[DD-r2SCANH] Li2ClBr (I-42d): computed widest DOS gap near the Fermi level EF = 8.406 eV, computed electronic gap between occupied and empty levels = 8.406 eV
[PBEsol] HP2-silicon disulfide: computed widest DOS gap near the Fermi level EF = 2.551 eV, computed electronic gap between occupied and empty levels = 2.551 eV
[r2SCAN0] CsCu3S2 (P-3m1): computed widest DOS gap near the Fermi level EF = 3.562 eV, computed electronic gap between occupied and empty levels = 3.562 eV
[r2SCAN+rVV10] tetragonal Cs₂TlCl₅ (I4mm): computed widest DOS gap near the Fermi level EF = 2.619 eV, computed electronic gap between occupied and empty levels = 2.619 eV
[HSE06] tetragonal Al₃P₂Sb (P-4m2): computed widest DOS gap near the Fermi level EF = 1.240 eV, computed electronic gap between occupied and empty levels = 1.240 eV
[HSE06] monoclinic In₆AlP₇ (C2), silicon incorporated on the indium sublattice (SiIn) (site 3 of 3), 1 of 12 replaced: computed widest DOS gap near the Fermi level EF = 1.606 eV, computed electronic gap between occupied and empty levels = 0.000 eV
[WC] monoclinic HfSn₃O₈ (Cm), neutral oxygen-site vacancy (VO) (site 8 of 8), cell size N_atoms = 36 (remark: doubtful): computed widest DOS gap near the Fermi level EF = 1.272 eV
[PBEsol+D3] tetragonal aluminum monoxycarbide (P-4m2), neutral oxygen-site vacancy (VO), cell size N_atoms = 32: computed widest DOS gap near the Fermi level EF = 0.953 eV, computed electronic gap between occupied and empty levels = 0.953 eV
[HSE06] Cd2SnO4 (Pbam), Br substituting for O (5-fold site), 12.5% Br: computed widest DOS gap near the Fermi level EF = 0.321 eV, computed electronic gap between occupied and empty levels = 0.000 eV
[HSE06] Rb4I4Cl23F (Cm) (remark: doubtful: the cell may not be fully relaxed): computed widest DOS gap near the Fermi level EF = 2.499 eV, computed electronic gap between occupied and empty levels = 2.499 eV
[DD-r2SCANH] zeta-niobium pentoxide, lutetium incorporated on the niobium sublattice (LuNb), 1 of 8 replaced (remark: doubtful): computed widest DOS gap near the Fermi level EF = 1.779 eV; vs lab value: undoped Nb2O5 (amorphous): band gap 3.4 eV
[sX-LDA] CaMgSbI, silver incorporated on the calcium sublattice (AgCa) in a sheet, 1 of 8 replaced: computed widest DOS gap near the Fermi level EF = 1.398 eV, computed electronic gap between occupied and empty levels = 0.000 eV
[rev-vdW-DF2] zinc aluminate spinel, hafnium incorporated on the aluminum sublattice (HfAl), 1 of 16 replaced: computed widest DOS gap near the Fermi level EF = 3.834 eV, computed electronic gap between occupied and empty levels = 0.000 eV
[DD-r2SCANH] rhombohedral CsCdN₃O₆ (R3), neutral nitrogen self-interstitial (Nᵢ), cell size N_atoms = 33 (remark: doubtful): computed widest DOS gap near the Fermi level EF = 4.192 eV
[HSE06] monoclinic Cs₂Tl₃Br₅ (C2/m), neutral fluorine at an interstitial site (Fᵢ), cell size N_atoms = 30: computed widest DOS gap near the Fermi level EF = 3.457 eV, computed electronic gap between occupied and empty levels = 0.000 eV
[DD-RSH-CAM] ε-silver vanadium oxide: computed widest DOS gap near the Fermi level EF = 3.290 eV, computed electronic gap between occupied and empty levels = 3.290 eV; vs lab value: Ag2V4O11 (C2/m): band gap 2.1 eV (nanostructure, UV-vis absorption)